SmZn2 (Imma): calculated and measured properties

### Volume
| source | value | notes |
|---|---|---|
| lab | 21.01 Å³/atom | diffraction |
| PBE | 20.98 Å³/atom | calculated |
| r2SCAN | 20.49 Å³/atom | calculated |